DFT results

- antifluorite Na2S (Fm-3m), -2% biaxial strain in the (001) plane: vdW-DF V/N 23.7 Å^3/atom [measured: unstrained Na2S (Fm-3m): volume = 23.39 Å³/atom (diffraction)]
- delafossite CuAlO2 (R-3m), under 16 GPa: PET-OMat-S+D3(BJ) (machine-learned potential) V/N 9.2 Å^3/atom [measured: CuAlO2 (R-3m) at ambient pressure: volume = 10.04 Å³/atom (diffraction)]
- β-PbF2, under 20 GPa: GGA-PBEsol V/N 14.3 Å^3/atom [measured: PbF2 (Fm-3m) at ambient pressure: volume = 17.38 Å³/atom (diffraction)]
- MgHgSe2 (P-4m2): PET-MAD-S 1.6 (machine-learned potential) V/N 28.0 Å^3/atom
- Li2SiO3 (Cmc21): GGA-PBEsol V/N 9.8 Å^3/atom [measured: volume = 9.83 Å³/atom (298 K, diffraction)]
- pyrite-type PtBi2 (Pa-3): GGA-PBEsol V/N 25.3 Å^3/atom [measured: volume = 25.08 Å³/atom (diffraction)]
- NiMo (Pm-3m): EAM (force field) V/N 13.7 Å^3/atom
- SiC (P3m1), -1.5% equibiaxial strain in (0001): r2SCAN+D4 V/N 10.4 Å^3/atom [measured: unstrained SiC (R3m): volume = 10.35 Å³/atom (diffraction)]
- B1 SrSe, -3% equibiaxial strain in (001): r2SCAN meta-GGA V/N 29.4 Å^3/atom [measured: unstrained SrSe (Fm-3m): volume = 30.23 Å³/atom (diffraction)]
- AlSb (F-43m), at 8 GPa: PET-OMat-S+D3(BJ) (machine-learned potential) V/N 26.0 Å^3/atom [measured: AlSb (F-43m) at ambient pressure: volume = 28.86 Å³/atom (diffraction)]
- TiMo2 (P-3m1): EAM (force field) V/N 16.3 Å^3/atom
- rhombohedral Sb (R-3m), -2% equibiaxial strain in (10-10): r2SCAN meta-GGA V/N 30.8 Å^3/atom [measured: unstrained Sb (R-3m): volume = 30.14 Å³/atom (diffraction)]
- D022 TiAl3: GGA-PBE V/N 16.0 Å^3/atom
- CoTiAl3 (P3m1): PET-OMat-S (machine-learned potential) V/N 15.9 Å^3/atom
- L12 ScAl3 (Pm-3m), -4.5% equibiaxial strain in (110): PET-OMAD-S (machine-learned potential) V/N 15.8 Å^3/atom
- antifluorite Mg2Si, -1.5% [001] uniaxial strain: LAK V/N 20.8 Å^3/atom [measured: unstrained Mg2Si (Fm-3m): volume = 21.22 Å³/atom (diffraction)]
- AlB2-type VB2 (P6/mmm), at 15 GPa: GGA-PBE V/N 7.5 Å^3/atom [measured: VB2 (P6/mmm) at ambient pressure: volume = 7.82 Å³/atom (diffraction)]
- AgCuIn2 (P-3m1): WC V/N 20.2 Å^3/atom
- YScAlN3 (P3m1), -2% biaxial strain in the (0001) plane: PW91 V/N 11.1 Å^3/atom
- Ta2VN3 (P-6m2): GGA-PBEsol V/N 9.9 Å^3/atom
- B2 RuGa (Pm-3m): GGA-PBEsol V/N 13.4 Å^3/atom [measured: volume = 13.64 Å³/atom (diffraction)]
- Al4PN3 (P-43m): PET-OMAD-S (machine-learned potential) V/N 12.7 Å^3/atom
- GaBP2 (P3m1): GGA-PBE V/N 16.3 Å^3/atom
- Ta2Si (I4/mcm), +3% equibiaxial strain in (110): PET-OMAD-S (machine-learned potential) V/N 16.4 Å^3/atom